{"compound": "AlN", "space_group": "Fm-3m", "system": "+2% biaxial strain in the (111) plane", "method": "DFT (r2SCAN)", "average volume per atom [Å³ per atom]": 8.5, "measured": "unstrained AlN (P63mc): volume 10.43 Å³/atom (diffraction)"}
{"compound": "bcc Ni", "method": "DFT (PBEsol)", "average volume per atom [Å³ per atom]": 10.5, "measured": "Ni (Fm-3m): volume 10.94 Å³/atom (293 K, diffraction)"}
{"compound": "Sr4Ni6TeO16", "space_group": "Fmm2", "method": "PBE+U", "average volume per atom [Å³ per atom]": 17.5}
{"compound": "rutile TiO2", "system": "+1.5% axial strain in the [001] direction", "method": "Buckingham (force field)", "average volume per atom [Å³ per atom]": 10.2, "measured": "unstrained TiO2 (P42/mnm): volume 10.41 Å³/atom (diffraction)"}
{"compound": "LiGaSSe", "space_group": "P3m1", "method": "PBE+D4", "average volume per atom [Å³ per atom]": 21.1}
{"compound": "InGaTe2H2", "space_group": "Pmm2", "method": "DFT (PBEsol)", "average volume per atom [Å³ per atom]": 18.9}
{"compound": "vanadium tantalum silicide VTa2Si6", "space_group": "Fmmm", "method": "DFT (PBE)", "average volume per atom [Å³ per atom]": 14.3}
{"compound": "Cs2ZrF4Br2", "space_group": "P4/mmm", "system": "+1% axial strain in the [001] direction", "method": "DFT (PBEsol)", "average volume per atom [Å³ per atom]": 25.6}
{"compound": "PbBi intermetallic", "space_group": "Pm-3m", "method": "SevenNet-0 (machine-learned potential)", "average volume per atom [Å³ per atom]": 32.0}
{"compound": "Ta2O5", "space_group": "I4/mmm", "system": "at 20 GPa", "method": "MACE-MPA-0 (machine-learned potential)", "average volume per atom [Å³ per atom]": 16.1, "measured": "Ta2O5 (Pmmm) at ambient pressure: volume 12.73 Å³/atom (diffraction)"}
{"compound": "Mo", "space_group": "Im-3m", "system": "at 20 GPa", "method": "DFT (PBE)", "average volume per atom [Å³ per atom]": 14.8, "measured": "Mo (Im-3m) at ambient pressure: volume 15.59 Å³/atom (diffraction)"}
{"compound": "scandium iron niobium silicide Sc2Fe4Nb2Si7", "space_group": "I4/mmm", "method": "DFT (PBE)", "average volume per atom [Å³ per atom]": 13.7}